LaGa2Al2 (I4/mmm, no. 139) / r2SCAN / bulk modulus 78 GPa
MgCdZn2S4 (I-4, no. 82) / r2SCAN / bulk modulus 69 GPa
ordered Ba0.5Sr0.5Pb3 (R-3m, no. 166) / r2SCAN / bulk modulus 31 GPa
HfGeO4 (I41/a) / r2SCAN / bulk modulus 238 GPa; vs experiment: bulk modulus = 242 GPa (high-pressure angle-dispersive powder X-ray diffraction)
BiMgNi2O6 (R3, no. 146) / r2SCAN+rVV10 / bulk modulus 175 GPa
Sc3Ni2In4 (P-6, no. 174) / r2SCAN / bulk modulus 92 GPa
CaLa2Bi2 (P4/mbm) / r2SCAN / bulk modulus 48 GPa
CaYNi (Cmcm, no. 63) / r2SCAN / bulk modulus 38 GPa
α-rubidium azide / r2SCAN+rVV10 / bulk modulus 24 GPa; vs experiment: bulk modulus = 18.4 GPa (295 K, in-situ high-pressure X-ray diffraction)
ordered Cd0.125Zn0.875Se (F-43m, no. 216) / r2SCAN / bulk modulus 63 GPa
SrPtGa (Pnma, no. 62) / r2SCAN / bulk modulus 77 GPa
Mo2C (dimolybdenum carbide) (Pbcn, no. 60) / r2SCAN+rVV10 / bulk modulus 315 GPa; vs experiment: bulk modulus = 307 GPa (by high-pressure x-ray diffraction)